Calculated properties

- TlCaAgTe2 (I-4m2, #119): HSE06 calculated smallest direct gap 2.18 eV
- Mg5TeO6(TeO3)2 (R3, #146): HSE06 calculated smallest direct gap 5.07 eV
- GaI3 (C2/m, #12): HSE06 calculated smallest direct gap 3.16 eV
- HoTiO3Cl (C2/m, #12): HSE06 (remark: 4f levels left out) calculated smallest direct gap 4.95 eV
- LuMgV2O6 (P21): r²SCAN+U calculated smallest direct gap 0.65 eV
- CaSn2Cl6 (Amm2, #38): HSE06 calculated smallest direct gap 3.82 eV
- K2HoIO6 (Fm-3m, #225): PBE (remark: 4f levels left out) calculated smallest direct gap 2.00 eV
- Rb2NaLaP2 (Ibam, #72): HSE06 calculated smallest direct gap 1.85 eV
- BaAg2SiS4 (I222, #23): HSE06 calculated smallest direct gap 2.28 eV [experiment: BaAg2SiS4 (I-42m): smallest direct gap 2.7 eV (powder, diffuse reflectance)]
- KCuTiSe3 (Cmcm, #63): HSE06 calculated smallest direct gap 0.21 eV
- Rb3TeBr (P4/nmm, #129): HSE06 calculated smallest direct gap 2.75 eV
- CsFe(SO4)2 (P-3, #147): r2SCAN calculated smallest direct gap 2.07 eV
- CrF3 (Imma, #74): HSE06 calculated smallest direct gap 5.13 eV, density ρ 3.51 g/cm3 [experiment: CrF3 (R-3c): density 3.8 g/cm³ (288 to 298 K)]
- NbI3Br (P-1, #2): HSE06 calculated smallest direct gap 1.44 eV
- PbLu2Te4 (C2/m): HSE06 calculated smallest direct gap 1.98 eV
- ZnSO4 (I-4, #82): PBE calculated smallest direct gap 4.97 eV